When SrSc2In3 (P4/mmm) is calculated with vdW-DF-cx, the DOS near E_F (about ±0.2 eV) is 0.739 states/eV per atom.
We ran HSE06 on HfSi2C3 (Imm2, no. 44) and found that its average volume per atom is 12.0 Å3/atom.
We ran PBEsol on AuGaSTe (Cc, no. 9) and found that its average electronic part of the relative permittivity is 10.67 and its directionally averaged long-wavelength refractive index is 3.266.
When Ba2LaNbO6 (R-3) is calculated with PBEsol, the static relative permittivity is 72.3. Measurements on Ba2LaNbO6 (C2/m) find a static permittivity of 45 (Hakki-Coleman resonator).
When GaNbO4 (Pnc2, no. 30) is calculated with r2SCAN, the hole effective mass (harmonic mean over directions) is 2.153 mₑ.
We ran AM05 on MnCrB2 (Amm2, no. 38) (in the unit cell of WCrB2) and found that its DOS near E_F (about ±0.2 eV) is 0.694 states/eV per atom, its average Fermi velocity is 2.314 10⁵ m/s, its near-E_F spin polarization is 25.84 % and its highest spin moment of any atom is 2.303 Bohr magnetons.
We ran WC on Ca2PtSe (R-3m, no. 166) (in the unit cell of Ba2PtSe) and found that its calculated band gap E_g is 0.86 eV.
When ordered La2Sc2Se0.5S0.5 (C2/m, no. 12) is calculated with PBEsol, the DOS near E_F (about ±0.2 eV) is 1.761 states/eV per atom, the polycrystalline shear modulus in the Voigt-Reuss-Hill approximation is 11.34 GPa, the Hill-averaged Young's modulus is 31.58 GPa, the Poisson's ratio (Voigt–Reuss–Hill average) is 0.392, the longitudinal wave speed c_L in a polycrystal is 3.458 km s⁻¹ and the aggregate shear-wave velocity V_S is 1.458 km s⁻¹.
When ScCu2GaO4 (P-3m1, no. 164) (+1.5% biaxial strain parallel to (0001)) is calculated with r2SCAN, the average volume per atom is 12.2 Å3/atom.
When ordered Sr0.5Ca0.5IrFeGe2 (C222, no. 21) is calculated with r2SCAN, the DOS near E_F (about ±0.4 eV) is 0.561 states/eV per atom, the near-E_F spin polarization is -13.43 %, the max. Γ phonon freq. (computed cell) is 249.1 cm^-1, the highest spin moment of any atom is 2.801 Bohr magnetons and the mixing energy relative to CaIrFeGe2 and SrIrFeGe2 in the I-4m2 structure is 5.156 meV per atom.
We ran r2SCAN on PtNiSi (P4/nmm, no. 129) and found that its average volume per atom is 12.6 Å3/atom.
When YCuZn (Cmcm, no. 63) (in the unit cell of YPdZn) is calculated with r2SCAN+SOC, the calculated band gap E_g is 0.00 eV.
We ran HSE06 on Mg2CdZnTe4 (R3m) and found that its calculated band gap E_g is 2.06 eV.
When ordered Cd0.2Zn0.8S0.6Te0.4 (R3m, no. 160) (+1.5% (11-20) biaxial strain, out-of-plane dimension fixed) is calculated with Stillinger-Weber (force field) (remark: without LO-TO splitting), the ω_max(Γ) is 420 cm^-1.
We ran r2SCAN on lithium niobate-type MgTiO3 (+2% biaxial strain parallel to (10-10)) and found that its lowest zone-center optical phonon frequency (negative if imaginary) is 236.1 cm^-1, its average electronic part of the relative permittivity is 4.617 and its directionally averaged long-wavelength refractive index is 2.149. Measurements on unstrained MgTiO3 (geikielite (hexagonal), R-3) find a refractive index of 2.19 (mean index).
When RbAsCl3F (P1, no. 1) is calculated with r2SCAN, the static relative permittivity is 8.9.
We ran PBEsol on Ce2TeH4 (R-3m, no. 166) and found that its heat of formation is -0.76 eV/atom.
We ran MACE-MPA-0+D3(BJ) (machine-learned potential) on Sc3AsS2Se4 (Cm) and found that its heat of formation is -1.41 eV/atom.
We ran HSE06 on K2AgNbO4 (I-4) and found that its average volume per atom is 19.7 Å3/atom.
When HfV2C (Cmmm) is calculated with r2SCAN, the mass density is 8.948 g/cm^3, the average nearest-neighbor distance is 2.082 Å, the unit-cell parameter a is 4.580 Å, the lattice parameter b is 8.045 Å, the lattice parameter c is 2.945 Å and the ⟨d_NN⟩ (V site, 2-fold coordination) is 2.013 Å.
We ran HSE06 on Cd4MgZnSe5Te (Cm) (-1% biaxial strain in the (001) plane) and found that its calculated direct band gap is 1.637 eV, its ΔE vs. the undeformed cell is 1.206 meV per atom and its half-trace of the in-plane stress tensor (compression negative) is -0.681 GPa.
When BaLaCd2Zn2 (P-3m1, no. 164) is calculated with PBEsol (remark: without LO-TO splitting), the ω_max(Γ) is 146 cm^-1.
We ran HSE12s on Ga3Al2N2As3 (R3m, no. 160) and found that its average volume per atom is 17.8 Å3/atom.
When Y2Ni2Ga (Immm, no. 71) is calculated with r2SCAN+rVV10, the calculated band gap E_g is 0.00 eV.